crystal; symmetry; measured; method; remark; result
pyrite-type NiSe2; Pa-3; -; vdW-DF-cx; -; site-resolved spin magnetic moment of Ni 0.00 μ_B
inverse spinel Fe2NiO4; Imma; Fe2NiO4 (inverse spinel, Fd-3m): ordered moment 2.22 μB (for Ni, neutron diffraction); r²SCAN; -; site-resolved spin magnetic moment of Ni 1.56 μ_B
NiSO4; Cmcm; ordered moment 2.1 μB (orthorhombic, for Ni, 4.2 K); r2SCANh; -; site-resolved spin magnetic moment of Ni 1.73 μ_B
NiWO4; P2/c; ordered moment 2.25 μB (single crystal, for Ni, single-crystal neutron diffraction); HSEsol; -; site-resolved spin magnetic moment of Ni 1.70 μ_B
L21-AlTiNi2; -; -; BLYP; -; site-resolved spin magnetic moment of Ni 0.00 μ_B
LaNiO2; P4/mmm; -; rVV10; -; site-resolved spin magnetic moment of Ni 0.70 μ_B
ilmenite-type TiNiO3; -; ordered moment 2.2 μB (trigonal, for Ni, 4.2 K); RPBE; -; site-resolved spin magnetic moment of Ni 1.53 μ_B
Heusler InTiNi2; -; -; rVV10; -; "site-resolved spin magnetic moment of Ni 0.00 μ_B; site-resolved spin magnetic moment of Ti 0.00 μ_B"
pyrite-type NiS2; -; ordered moment 1.17 μB (for Ni, 4.2 K, neutron powder diffraction); vdW-DF-cx; -; site-resolved spin magnetic moment of Ni 0.41 μ_B
Ni3B2O6; Pnnm; -; r²SCAN; -; site-resolved spin magnetic moment of Ni 1.66 μ_B
rutile NiF2; P4_2/mnm; ordered moment 2 μB (rutile, for Ni); rVV10; -; site-resolved spin magnetic moment of Ni 1.61 μ_B
Ni; Fm-3m; ordered moment 0.6 μB (fcc, for Ni, 0 K, neutron diffraction); AM05; -; site-resolved spin magnetic moment of Ni 0.68 μ_B
Ni3TeO6; R3; ordered moment 2.03 μB (for Ni, neutron powder diffraction); GGA-PBE; -; site-resolved spin magnetic moment of Ni 1.50 μ_B
Ni2ZrAl; Fm-3m; -; r2SCAN+D4; -; site-resolved spin magnetic moment of Ni 0.00 μ_B
Ni12LaB6; Cmc2_1; -; PBE+D3; -; site-resolved spin magnetic moment of Ni 0.00 μ_B
cubic antiperovskite Ni3MgC; -; -; BEEF-vdW; -; site-resolved spin magnetic moment of Ni 0.00 μ_B
NiSO4·H2O; C2/c; -; PBE+U; -; site-resolved spin magnetic moment of Ni 1.75 μ_B
trirutile Ta2NiO6; -; ordered moment 1.6 μB (for Ni, 1.5 K, neutron powder diffraction); PBE+U; -; site-resolved spin magnetic moment of Ni 1.73 μ_B
L21 AlHfNi2; -; -; optB88-vdW; -; site-resolved spin magnetic moment of Ni 0.00 μ_B
L21 GaMnNi2; -; ordered moment 0.24 μB (L2_1, for Ni, extrapolated to 0 K, polarised neutron scattering), ordered moment 3.84 μB (L2_1 austenite, for Mn, neutron diffraction); LAK; -; "site-resolved spin magnetic moment of Ni 0.91 μ_B; site-resolved spin magnetic moment of Mn 3.86 μ_B"
L21 GaVNi2; -; -; vdW-DF2; -; "site-resolved spin magnetic moment of Ni 0.00 μ_B; site-resolved spin magnetic moment of V 0.00 μ_B"
PrNi5; P6/mmm; -; r2SCAN+rVV10; 4f moments left out; site-resolved spin magnetic moment of Ni 0.49 μ_B
kagome-staircase V2Ni3O8; -; ordered moment 2.28 μB (single crystal, for Ni, 0.1 K, single-crystal neutron diffraction); MS2; -; site-resolved spin magnetic moment of Ni 1.58 μ_B
CaCu5-type Ni5La; -; -; r2SCAN+D3; -; site-resolved spin magnetic moment of Ni 0.48 μ_B